First-principles data

At the DFT-PBEsol level, In5CuCa (space group P4/mmm) shows a volume of 23.0 Å³ per atom.

According to DFT-r2SCAN, TiB3N4 (space group Pm) has a volume of 7.8 Å³ per atom.

At the DFT (LDA) level, ordered Ba3Mg0.5Zn0.5Se4 (space group R32) shows a volume of 30.9 Å³ per atom.

At the vdW-DF3-opt1 level, BaAlInSe2Te2 (space group Ama2) shows a volume of 32.8 Å³ per atom.

At the r2SCAN+SOC level, V3TaTi4C4 (space group R3m) shows a volume of 12.4 Å³ per atom.

At the DFT-HSE06 level, Ti2CSb (space group P6_3/mmc) shows a volume of 14.6 Å³ per atom.

At the DFT-HSE06 level, inverse Heusler CoFe2Si shows a volume of 11.2 Å³ per atom.

At the DFT (LDA) level, trigonal K2SiH6 shows a volume of 11.1 Å³ per atom.

At the PET-OMat-S (machine-learned potential) level, kesterite ZnCu2GeTe4 (biaxial ε∥ = +0.5%, (110) plane) shows a volume of 28.2 Å³ per atom.

At the DFT-r2SCAN level, zinc blende ZnSe (-1.5% [111] uniaxial strain) shows a volume of 22.5 Å³ per atom. In the lab, unstrained ZnSe (F-43m) shows a volume of 22.55 Å³/atom (diffraction).

According to DFT-PBEsol, Ga2InAsSb2 (space group Imm2) has a volume of 28.4 Å³ per atom.

According to DFT-PBEsol, SrO2 (space group Cmcm) (+2.25% [001] uniaxial strain) has a volume of 17.2 Å³ per atom. Experimentally, unstrained SrO2 (I4/mmm) has a volume of 13.76 Å³/atom (diffraction).

According to DFT (LDA), LaSb2O4Br (space group P4/mmm) has a volume of 16.4 Å³ per atom.

At the DFT-PBEsol level, Ga3Zn2Ca (space group P6/mmm) shows a volume of 18.4 Å³ per atom.

At the SOGGA level, Al5Co4Ru (space group P4/mmm) shows a volume of 11.6 Å³ per atom.

At the r2SCAN+D3(BJ)-ATM level, VZn2O4 (space group Fd-3m) shows a volume of 10.4 Å³ per atom.